First-principles data

monoclinic Mn3Na4Ni2O10 (C2) | GGA-PBE | net magnetic moment 0.26 μB/atom
Sr2HgF6 (P-3m1) | G0W0 with spin-orbit coupling | calculated band gap 5.37 eV
tetragonal In3Li2 (P4/m) | GGA-PBEsol | formation energy -0.24 eV/atom
monoclinic silver fluoride (C2/c) | r²SCAN | volume 14.3 Å³/atom; vs experiment: AgF (Fm-3m): volume = 14.89 Å³/atom (diffraction)
orthorhombic BiCaClO2 (Pcca), non-spin-polarized | r²SCAN+rVV10 | formation energy -2.22 eV/atom
trigonal F9K2Ni2 (P3m1) | r²SCAN+U | density 3.32 g/cm³
triclinic BK3O3 (P-1) | GGA-PBE | calculated least direct gap 1.92 eV
InVI3 (R3c) | r²SCAN+U+rVV10 | calculated band gap 2.12 eV
EuZnSi (P63/mmc) | GGA-PBE | volume 22.0 Å³/atom; vs experiment: volume = 23.02 Å³/atom (diffraction)
orthorhombic Al5NiTi3 (Imma) | r²SCAN | net magnetic moment 0.24 μB/atom
tetragonal zinc cyanamide (I-4m2) | r²SCAN+D4 (remark: without LO-TO splitting) | highest zone-center phonon frequency 2111 cm-1
rhombohedral F3Rb (R-3m) | r²SCAN+rVV10 | net magnetic moment 0.00 μB/atom
NdMnWO6 (P21) | r²SCAN+U | density 6.92 g/cm³ | energy above competing phases 58 meV/atom
monoclinic AgAs2Cs2O7 (Cm) | r²SCAN | density 4.45 g/cm³ | energy above competing phases 47 meV/atom | cohesive energy 3.87 eV/atom
hexagonal K2O6TcW (P-6m2) | r²SCAN | calculated band gap 1.38 eV
Mn2SeS (R-3m) | HSE | volume 18.9 Å³/atom
tetragonal Ag2AsRb (I4_1/amd) | r²SCAN+rVV10 | density 4.85 g/cm³ | energy above competing phases 182 meV/atom | cohesive energy 2.68 eV/atom
monoclinic lithium rhodate(IV) (C2/m), double counting: following, kelvin: 600 | PBEsol+DMFT at 600 K, paramagnetic | paramagnet's gap by DMFT 0.0 eV | mass enhancement by DMFT 1.8 | electronic heat capacity coefficient γ by DMFT, per formula unit 30.4 mJ/(mol K²) | paramagnet's largest lasting local moment along one axis by DMFT 0.6 μB | largest instantaneous local moment along one axis by DMFT 1.40 μB
antiperovskite Y3TlC (Pm-3m) | r²SCAN | shear modulus 71 GPa | Young's modulus 165 GPa
trigonal Be2Ir2K2O9 (P-3m1) | r²SCAN | largest atomic moment 0.77 μB | magnetisation 0.00 T
tetragonal AgCoLa2Sb4 (P4/nmm) | r²SCAN (remark: the magnetic order is undecided) | net magnetic moment 0.00 μB/atom
trigonal LaO6SbZr (P312) | HSE | calculated band gap 5.08 eV
orthorhombic Cu2F11Tl7 (Amm2) | r²SCAN | volume 18.7 Å³/atom
orthorhombic CdF7Rh (Cmcm) | r²SCAN | volume 15.0 Å³/atom